DFT results

According to DFT-LDA, Fe6O in P-31m has a net magnetization of 2.31 μB per atom. At the HSE03 level, orthorhombic perovskite strontium molybdate(IV) in Imma (+1.6% (001) biaxial strain) shows a density of states within about 0.4 eV of the Fermi energy of 0.333 states/eV per atom, an E_strain of 5.937 meV/atom and an avg. in-plane stress (+ = tension) of 4.803 GPa. According to MS2, beta-diniobium carbide (+1.12% shear deformation between [11-20] and [1-100]) has a density of states within about 0.2 eV of the Fermi energy of 0.419 states/eV per atom. According to r2SCAN meta-GGA, Ta2NbSe4 in Pm (lattice fixed to that of Ta2NbTe4) has a mean nearest-neighbour distance of 2.631 angstrom and a mean first-shell distance ⟨R⟩ for the Se site of 2.810 angstrom. At the r2SCAN meta-GGA level, nickel monosilicide in Pmmn shows an a of 2.969 angstrom, a b of 3.266 angstrom, a unit-cell parameter c of 4.668 angstrom, a D_calc of 6.368 g/cm³, a mean nearest-neighbour distance of 2.333 angstrom and a smallest first-neighbour distance of silicon of 2.333 angstrom. In experiments on NiSi (Pmmn), a = 3.027 Å (powder XRD, on the paper's own axes). In experiments on NiSi (orthorhombic, Pnma), the density is 5.92 g/cm³ (theoretical density). At the DFT (PBEsol) level, Cd5Se4Te in R3m shows a formation enthalpy of -0.51 eV/atom. According to r2SCAN meta-GGA, NaLiZnS2 in P3m1 has a formation enthalpy of -1.27 eV/atom. According to PBEsol+SOC, Lu2FeO4 in I4/mmm (lattice fixed to that of La2FeO4) has a calculated band-gap energy of 0.00 eV.